Simulation summary

## Fe4Pt6CoNi (P4/mmm), (1,1) superlattice
v2-sregTM results
net magnetic moment: 1.40 μB/atom

## Ba2Sr2AgAuO4F2 (Cm), (2,2) superlattice
r2SCAN results
volume: 20.7 Å³/atom

## HfPdNiZn (F-43m)
WC results
remark: doubtful: it includes the strain energy of another functional's geometry
formation energy: -0.53 eV/atom

## AsPTe2S4 (P1), (1,1) superlattice
HSE06 results
calculated band gap: 1.61 eV

## Cr3Ge (P63/mmc)
optB86b-vdW results
volume: 12.1 Å³/atom

## Li4Ag (I4/m)
r2SCAN results
formation energy: -0.10 eV/atom

## TaPd2Ni (I4/mmm)
r²SCAN+rVV10 results
volume: 14.1 Å³/atom

## BaEuCu2Se2F2 (P4mm), 1 + 1 superlattice
PBEsol results
formation energy: -2.03 eV/atom

## ordered Hg0.5Cd0.5S0.5Te0.25Se0.25 (R3m), (1,1) superlattice
MACE-MPA-0 (machine-learned potential) results
elastic constant C44: 11.03 GPa
highest zone-centre vibration of the computed cell: 246.8 cm⁻¹
Poisson's ratio (Hill average): 0.355
longitudinal speed of sound in a polycrystal: 3.053 km/s
transverse speed of sound in a polycrystal: 1.448 km/s
elastic Debye temperature: 155.7 K

## SrY2S4 (P2/m)
PET-MAD-S 1.6+D3(BJ) (machine-learned potential) results
volume: 26.7 Å³/atom

## ordered Ba0.25Sr0.75InAs (I4mm)
r2SCAN results
density: 5.039 g/cm³
mean distance to the nearest neighbour: 2.756 Å
lattice constant a: 6.357 Å
lattice constant c: 18.91 Å
mean distance from As to its nearest neighbour: 2.550 Å

## ordered Mg0.5Zn0.5S (P3m1), (1,1) superlattice
HISS results
volume: 21.0 Å³/atom

## HfSSe, nanosheet, parallel bilayer, Se-on-Hf stacking
PBE0@PBE results
calculated smallest direct gap: 3.261 eV

## CoMoAs2 (P63/mmc)
optPBE-vdW results
volume: 15.4 Å³/atom

## LaYTa2O8 (Cm), 1 + 1 superlattice
HSE06 results
calculated band gap: 4.94 eV

## ordered Sr0.5Ca0.5GeO3 (P4/mmm), (1,1) superlattice
MACE-MPA-0 (machine-learned potential) results
formation energy: -2.34 eV/atom

## YGe2 (I41/amd)
PBEsol results
density of states within about 0.4 eV of the Fermi level: 0.357 states/eV per atom

## CuInSeS (I212121), (1,1) superlattice
N12 results
volume: 22.5 Å³/atom

## MgSiAsP (I212121), (1,1) superlattice
PBEsol+D3(BJ) results
remark: doubtful: it includes the strain energy of another functional's geometry
formation energy: -0.31 eV/atom

## RuCoCuGa (P4mm)
PET-OMat-S (machine-learned potential) results
volume: 12.6 Å³/atom

## BaSr2TeS2 (Cc)
HSE06 results
calculated band gap: 2.74 eV

## Cu2AuGaSe2S2 (P-42m), (2,2) superlattice
PBEsol results
density of states within about 0.4 eV of the Fermi level: 0.554 states/eV per atom

## MgIr2CoC (P4/mmm)
r2SCAN results
density of states within about 0.4 eV of the Fermi level: 0.328 states/eV per atom
spin polarisation near the Fermi level: -49.87 %

## YZrCoNiAl (Pmm2), (1,1) superlattice
r2SCAN results
density of states within about 0.4 eV of the Fermi level: 0.878 states/eV per atom

## OsRuAl4 (Pmc21), (1,1) superlattice
PBEsol results
volume: 13.9 Å³/atom

## Ti2Ru3Sb2 (R3m)
PBEsol results
mean electron effective mass: 0.66 m_e

## HgCdS2 (Cm)
r2SCAN results
volume: 25.8 Å³/atom

## ErPdAsP (P4/nmm)
PBEsol results
volume: 17.9 Å³/atom

## Mg2Cd4S4TeSe (Cm)
HSE06 results
mean distance from Cd to its 4 nearest neighbours: 2.608 Å

## ordered Ir2Si0.5Ge0.5 (P21/c), (2,2) superlattice
r2SCAN results
formation energy: -0.30 eV/atom

## CaMg2Se3 (P-3m1)
TASK results
hole mass (harmonic mean over directions): 0.496 m_e

## rutile GeO2 (P42/mnm)
PBEsol results
volume: 9.4 Å³/atom
experiment: volume = 9.20 Å³/atom (diffraction)